Calculated properties

As measured, unstrained InP (zincblende, F-43m) has a highest zone-centre phonon of 308.2 cm⁻¹ (4.2 K, quoted from earlier work). indium phosphide (-1% uniaxial strain parallel to [111]) was studied in DFT (PBEsol) (remark: without LO-TO splitting), where its highest optical phonon frequency at Γ equals 299 cm^-1.

Measurements on Te (P3221) find a highest zone-centre phonon of 142 cm⁻¹ (crystalline tellurium, Raman scattering). trigonal Te (space group P3221) was studied in PBE+D3 (remark: without LO-TO splitting), where its highest optical phonon frequency at Γ equals 126 cm^-1.